r2SCAN gives Mn1 Na1 Sb1 (P4/nmm, #129) (uniaxially strained by -1.5% along [100], zero transverse strain) a magnetization M of 0.00 μ_B/atom.
PET-OMAD-S (machine-learned potential) predicts that Pt (Im-3m) has a cell volume per atom of 15.2 Å³ per atom. When Pt (Fm-3m) is measured, the volume is 15.08 Å³/atom (diffraction).
r2SCAN gives Ta2GaB (R3m) (on the lattice of Ta2GaC) a lowest zone-center optical phonon frequency (negative if imaginary) of 118.0 cm⁻¹.
r2SCAN+rVV10 predicts that La1 Lu1 O8 V2 (I-4m2, #119) (biaxially strained by +1% in the (001) plane) has a cell volume per atom of 14.0 Å³ per atom.